Calculated properties

Measurements on La2O3 (Ia-3) find a volume of 18.62 Å³/atom (diffraction). We ran r2SCAN on hexagonal La₂O₃ (P3̄m1) and found that its volume is 16.4 Å³ per atom.